Simulation summary

| formula | space group | case | lab value | theory | remark | result |
|---|---|---|---|---|---|---|
| YSc2Al3N6 | P2/m | - | - | PET-MAD-S 1.6 (machine-learned potential) | - | V/N 10.9 Å³ per atom |
| V6GaSi | Pm-3 | Cu substituting for Ga, 1 in 4 | - | SCAN | - | density of electronic states g(E) within roughly 0.4 eV on either side of the Fermi level 1.232 states/eV per atom |
| Cs3La2LuS6 (cesium lanthanum lutetium sulfide) | C2/m, #12 | - | - | DFT-PBEsol | - | computed Eg 2.20 eV |
| IrCo intermetallic | C2/m, #12 | (001) slab, 12.9 Å thin film | - | MACE-MPA-0 (machine-learned potential) | - | specific surface energy 2.75 J m⁻² |
| indium monoselenide | R3m, #160 | - | band gap 1.26 eV (γ, single crystal, 300 K, direct) | optB88-vdW | - | computed Eg 0.21 eV |
| NaCl-type calcium telluride | - | (110) slab, 20.0 Å thin film | bulk CaTe (Fm-3m): optical gap 4.1 eV | DFT (LDA) | - | computed Eg 1.28 eV |
| Pt3PdGeSi3 | Pm | Al substituting for Si (next to 2 Ge, 1 Pd and 5 Pt), 16.7% Al | - | DFT (LDA) | - | density of electronic states g(E) within roughly 0.4 eV on either side of the Fermi level 0.242 states/eV per atom |
| hexagonal Na3P | P63/mmc | (0001) surface, 4.4 Å film | - | HSE06@PBE | doubtful: the k-mesh, or the interpolation on it, may be too coarse | EA 1.97 eV |
| LaLuY2O6 (lanthanum lutetium yttrium oxide) | Cm, #8 | (010) slab, 5.5 Å thin film | - | DFT-PBEsol | - | specific surface energy 1.46 J m⁻² |
| rock-salt titanium carbide | Fm-3m, #225 | - | bulk modulus 240 GPa | DFT (LDA) | - | bulk modulus 291 GPa |
| Al3PAs2 | I-4m2 | - | - | DFT-PBEsol | - | frequency of the lowest Γ-point optical mode (negative values denote imaginary frequencies) 87.99 cm⁻¹; mean electronic dielectric constant ε∞ 9.127; n_avg (long-wavelength limit, mean over directions) 3.021 |
| InAlN2 (indium aluminum nitride) | R-3m, #166 | (11-20) slab, 6.2 Å thin film | - | PET-OMAD-S (machine-learned potential) | - | specific surface energy 1.84 J m⁻² |
| CoAl | R-3m | (11-20) surface, 6.8 Å film | - | DFT-PBEsol | - | work function 4.22 eV |
| ZrSn3S8 (zirconium tin sulfide) | P2/m, #10 | 2D slab, 2 layers thick | - | LAK | - | EA 5.72 eV |
| 4H-SiC | P63mc | (10-10) surface, 5.3 Å film, hydrogen-capped | - | DFT-PBE | - | ionization potential (IP) 5.10 eV |
| ZrSnSe4 (zirconium tin selenide) | C2/m, #12 | 2D slab, 1-layer-thick film | - | PBE+D3(BJ) | - | mean nearest-neighbor separation 2.703 Å; thickness d from the bottommost to the topmost atom 3.230 Å; lattice parameter a 3.728 Å; length of lattice vector b 6.716 Å |
| alpha-germanium monosulfide | - | 2D slab, 2 layers thick | GeS (orthorhombic (GeS-type, Pnma)): ionisation energy 5.7 eV (photoemission) | vdW-DF-C09 | - | ionization potential (IP) 4.87 eV |
| GaIn3Te2Se2 | P3m1, #156 | Pb replacing In (next to 1 In and 3 Te), sublattice concentration 1/12 | - | DFT (LDA) | doubtful: the moment doesn't fit the electron count, so bands are partly filled on this k-mesh | total spin magnetic moment of the cell 0.668 Bohr magnetons; highest spin magnetic moment among all atomic sites 0.100 Bohr magnetons |
| TiCrSe2 (titanium chromium selenide) | P-3m1, #164 | - | - | MACE-MPA-0 (machine-learned potential) | - | V/N 18.3 Å³ per atom |
| ZrSnS4 (zirconium tin sulfide) | P2/m, #10 | 2D slab, 1-layer-thick film | - | rSCAN | - | EA 6.34 eV |
| potassium aluminum molybdate | P-3m1, #164 | (10-10) slab, 9.7 Å thin film | - | DFT-r2SCAN | doubtful: it includes the strain energy of another functional's geometry | specific surface energy 2.14 J m⁻² |
| GaInNAs | R3m, #160 | (11-20) slab, 7.2 Å thin film | - | DFT-r2SCAN | - | mean nearest-neighbor separation 2.145 Å; film thickness measured between the outermost atomic centers 6.915 Å; minimum atomic pair distance r_min 1.923 Å |
| GaAl2As3 (gallium aluminum arsenide) | I-4m2, #119 | (100) slab, 8.0 Å thin film | - | r2SCAN+D3(BJ) | doubtful: it includes the strain energy of another functional's geometry | specific surface energy 0.95 J m⁻² |
| MgRbBO3 | P63/mmc, #194 | Si replacing B, sublattice concentration 1/6 | - | TPSS | doubtful: it includes the strain energy of another functional's geometry | ΔE_sub 1.30 eV |
| scacchite (MnCl2) | R-3m | sheet, 3 layers | - | DFT (LDA) | not the ground state | magnetization M 1.67 Bohr magnetons per atom |
| Li4SiGeO6 | Cm, #8 | - | - | DFT-PBEsol | - | direction-averaged hole mass mh (harmonic mean) 2.582 m₀; energy relative to the composition-weighted average of Li2GeO3 and Li2SiO3 in their Cmc21 forms 2.381 meV atom⁻¹ |
| CaPd2Si2 (calcium palladium silicide) | I4/mmm, #139 | As replacing Si, sublattice concentration 1/10 | - | MACE-MPA-0 (machine-learned potential) | - | ΔE_sub -0.02 eV |
| Zn3SSeTe | P3m1, #156 | neutral Se-site vacancy, 24-atom simulation cell, with respect to the elemental phases | - | DFT-r2SCAN | doubtful: it includes the strain energy of another functional's geometry | ΔEf 3.71 eV |
| wurtzite gallium nitride | - | (10-10) slab, 13.8 Å thin film | GaN (P63mc): ionisation energy 7.5 eV (p-type; sum of electron affinity and band gap) | HSE06@PBE | - | ionization potential (IP) 6.54 eV |
| ZrNbCN | R3m | (11-20) surface, 9.6 Å film | - | DFT-PBEsol | - | work function 3.28 eV |
| Ta3Ge4Si2 | C2, #5 | - | - | PET-OMat-S (machine-learned potential) | without LO-TO splitting | maximum zone-center phonon frequency (no LO-TO splitting) 348 cm⁻¹ |
| zirconium ditelluride | P-3m1, #164 | 2D slab, 4 layers thick | - | DFT (LDA) | - | work function 5.15 eV |